{"compound": "Rh₂Bi₂O₇", "space_group": "Fd3̄m", "method": "SevenNet-l3i5 (machine-learned potential)", "mean atomic volume [A^3/atom]": 12.8}
{"compound": "Y₂O₃", "space_group": "R3m", "method": "PET-OMat-S+D3(BJ) (machine-learned potential)", "remark": "without LO-TO splitting", "highest-frequency Γ mode without LO–TO splitting [cm^-1]": 576, "observed": "Y2O3 (Ia-3): highest zone-centre phonon = 592 cm⁻¹ (powder, Raman)"}
{"compound": "ordered Cd₀.₂Mg₀.₈S₀.₆Se₀.₄", "space_group": "R3m", "method": "optB88-vdW", "mean atomic volume [A^3/atom]": 25.2}
{"compound": "Mo4SeTe7", "space_group": "Pm", "method": "SCAN", "remark": "doubtful", "hole conductivity effective mass (directional harmonic mean) [m₀]": 1.965}
{"compound": "PdNiZn2", "space_group": "P4/mmm", "method": "GGA-PBE", "mean density of states in a window of roughly ±0.2 eV centred on E_F [states/eV per atom]": 0.423, "mean magnitude of the group velocity on the Fermi surface [10⁵ m/s]": 5.739}
{"compound": "In5GaAs6", "space_group": "Cm", "system": "+2.4% biaxial strain in the (001) plane", "method": "MACE-MPA-0 (machine-learned potential)", "mean atomic volume [A^3/atom]": 29.7}
{"compound": "SnPbSr₂O₆", "space_group": "C2/m", "method": "GGA-PBEsol", "remark": "doubtful: it includes the strain energy of another functional's geometry", "formation enthalpy [eV atom⁻¹]": -2.05}
{"compound": "Ta₃VP₄", "space_group": "Pmm2", "method": "r²SCAN", "mean density of states in a window of roughly ±0.2 eV centred on E_F [states/eV per atom]": 0.178}